Simulation summary

With SevenNet-0 (machine-learned potential), we obtain for V₃Mo₅ (#123) (-1.5% equibiaxial strain in (001)) an E_strained − E_unstrained of 5.160 meV/atom and a mean in-plane stress (negative in compression) of -3.683 GPa.
As measured, unstrained KNbO3 (R3m) has a highest zone-centre phonon of 600 cm⁻¹ (A1(TO) frequency). With PBEsol, we obtain for rhombohedral KNbO3 (R3m) (+3% uniaxial strain along [11-20]) (remark: without LO-TO splitting) a highest phonon wavenumber at q = 0 (without LO–TO splitting) of 582 cm-1.
Calculations on Au2HPS4 (P1) (+3% biaxial strain in the (001) plane, other dimensions held) with PBEsol yield a calculated direct gap Eg,dir of 1.882 eV.
With MACE-MPA-0 (machine-learned potential), we obtain for SrNa2SiSSe3 (Cm) a cell volume per atom of 24.9 Å³/atom.
Calculations on BaAl₂TiO₆ (#148) with HSE06 yield a calculated bandgap energy of 5.07 eV.
Calculations on Hf₂TiCN₂ (#139) with r2SCAN yield a bulk resistivity at room temperature of 14.7 μΩ·cm.
With r2SCAN, we obtain for L12 Ni₃Ge (-4.5% equibiaxial strain in (111)) a Fermi-surface average of vF of 1.744 10⁵ m/s, an E_strained − E_unstrained of 69.12 meV/atom and a mean in-plane stress (negative in compression) of -24.68 GPa.
Calculations on KBaAs (F-43m) with PET-OMat-S+D3(BJ) (machine-learned potential) yield a longitudinal sound speed in the polycrystalline material of 3.135 km s⁻¹, a vt (polycrystal) of 1.547 km s⁻¹ and a θD from the mean sound velocity of 152.6 K.
With DD-RSH-CAM, we obtain for AgSnGaF₆ (#149) (in the NaSnGaF₆ lattice) a calculated direct gap Eg,dir of 6.626 eV.
Calculations on GaAl₂PN₂ (#156) with PBEsol yield a DOS within ~0.2 eV of EF of 0.103 states/eV per atom.
Calculations on Mg₃ZnSe₄ (#166) (under 2.5 GPa) with RS-DDH yield a calculated direct gap Eg,dir of 2.300 eV.
In experiments on BeH2 (Ibam), the volume is 8.09 Å³/atom (diffraction). Calculations on BeH₂ (#122) with r2SCAN yield a cell volume per atom of 8.1 Å³/atom.
Calculations on SnBr2 (C2/m) (at 2 GPa) with r2SCAN+rVV10 yield a maximum distance from Sn to its first-shell neighbors of 2.999 Å and a relative volume change of -7.093 %.
Calculations on Na₃TeF (#221) (-0.8% equibiaxial strain in (001)) with MACE-MPA-0 (machine-learned potential) yield a lowest zone-centre optic mode frequency (negative when imaginary) of 114.7 cm-1.
Calculations on KRbLaYTeS₃ (#6) with PBEsol yield a static εr of 13.4.
Calculations on TaRhSn (F-43m) (+3% biaxial strain in the (001) plane) with r2SCAN yield a density ρ of 11.08 g/cm3, a mean nearest-neighbor separation of 2.698 Å, a smallest first-neighbour distance of rhodium of 2.698 Å, a maximum distance from Rh to its first-shell neighbors of 2.698 Å and a (001) out-of-plane strain of -2.716 %.
With PBEsol+DMFT, we obtain for TaRhAuMn (#119) (in the TaRhNiMn lattice) a calculated bandgap energy of 0.00 eV.
Calculations on RbZnP (#129) with optPBE-vdW yield a ΔHf of -0.44 eV per atom.
Calculations on SrAgP (#187) with PBEsol yield a θD from the mean sound velocity of 297.3 K.
Calculations on CaYPt₄Ga₂ (#187) with HSE12s yield a calculated bandgap energy of 0.00 eV.
With PET-MAD-S 1.6 (machine-learned potential), we obtain for Ga₃AlNAs₃ (#38) a ΔHf of -0.29 eV per atom.
With PBEsol, we obtain for ZrCo2P2 (P-3m1) a bulk modulus B0 of 192 GPa.
With r2SCAN, we obtain for InGaAsBi (#156) a lowest zone-centre optic mode frequency (negative when imaginary) of 33.83 cm-1.
With PET-OMat-S (machine-learned potential), we obtain for In2Ga4P3Bi3 (P3m1) a ΔHf of -0.04 eV per atom.